DFT results

We ran r²SCAN on CuC4N3 (space group R-3c) and found that its mass density is 2.82 g/cm3, its energy relative to competing phases is 576 meV/atom and its E_coh per atom is 5.52 eV per atom.

We ran r²SCAN on Sn5N2Se10 (space group I-4) and found that its heat of formation is -0.32 eV per atom.

We ran r²SCAN on Sc4Ru3Cu4Zn7 (space group P4/mmm) (NM calculation) and found that its cell volume per atom is 14.9 A^3/atom.

When RbPt2Br5 (space group C2/c) is calculated with HSE06, the calculated min. direct gap is 2.22 eV.

We ran r²SCAN+rVV10 on CsU2Se6 (space group Immm) and found that its mass density is 6.76 g/cm3, its energy relative to competing phases is -3 meV/atom, its E_coh per atom is 4.58 eV per atom and its electronic density of states at the Fermi level N(E_F) is 0.15 per eV per atom.

When half-Heusler TiPdSn (space group F-43m) (start: r²SCAN) is calculated with GW (G0W0@r²SCAN), the calculated VBM–CBM gap is 0.63 eV.

When cubic Ca3PCl3 is calculated with r²SCAN+rVV10, the cell volume per atom is 25.8 A^3/atom. When it is measured, the volume is 26.22 Å³/atom (diffraction).

We ran r²SCAN on Fe2Co4GaSi (space group I41/amd) and found that its mass density is 8.28 g/cm3, its energy relative to competing phases is -9 meV/atom, its E_coh per atom is 4.82 eV per atom and its electronic density of states at the Fermi level N(E_F) is 0.16 per eV per atom.

When Ta3Co2Ni4Ga3 (space group I4/mmm) (NM calculation) is calculated with r²SCAN, the mass density is 11.86 g/cm3, the E_coh per atom is 5.34 eV per atom and the electronic density of states at the Fermi level N(E_F) is 0.948 per eV per atom.

When KTlPbBr4 (space group Imma) is calculated with r²SCAN, the total magnetic moment per atom is 0.00 μB per atom.

When Hg2PtF6 (space group R-3) is calculated with HSE06, the calculated min. direct gap is 4.29 eV, the mass density is 6.92 g/cm3 and the energy relative to competing phases is 19 meV/atom.

When FeTc3O12 (space group R-3c) is calculated with r²SCAN, the heat of formation is -1.46 eV per atom.

When MoI2Cl (space group Cmcm) is calculated with r²SCAN+rVV10, the cell volume per atom is 32.7 A^3/atom.

When K3Au4 (space group R-3m) (compare: mixture) is calculated with LDA, the LDA equilibrium volume is 27.43 A^3/atom and the energy of formation ΔE_f (DFT-LDA) is -0.258 eV per atom.

We ran PBE on CeV2B6 (space group Immm) (NM calculation) and found that its cell volume per atom is 9.7 A^3/atom.

We ran r²SCAN on LaIrAs (space group I41md) and found that its cell volume per atom is 22.1 A^3/atom.

We ran r²SCANh on BaFeO4 (space group Pnma) and found that its cell volume per atom is 15.1 A^3/atom. In experiments on it, the volume is 15.08 Å³/atom (diffraction).

When Rb2AlTi2BO8 (space group P3) is calculated with r²SCAN, the cell volume per atom is 15.8 A^3/atom.

When In2Te2Se (space group Imm2) is calculated with r²SCAN, the r2SCAN high-frequency relative permittivity is 8.29.

When CrAlSi (space group P3212) (NM calculation) is calculated with r²SCAN, the calculated VBM–CBM gap is 0.00 eV.

We ran r²SCAN on CaZr2N2 (space group R-3m) and found that its total magnetic moment per atom is 0.17 μB per atom.

We ran HSE06 on TlSO3Cl (space group P21/m) and found that its calculated VBM–CBM gap is 5.22 eV.

We ran r²SCAN+U+rVV10 on Ca2NiO2Cl2 (space group I4/mmm) and found that its total magnetic moment per atom is 0.00 μB per atom.

When alpha-Na3AlH6 is calculated with PBE, the elastic shear modulus is 19.4 GPa and the Young's modulus E is 48 GPa.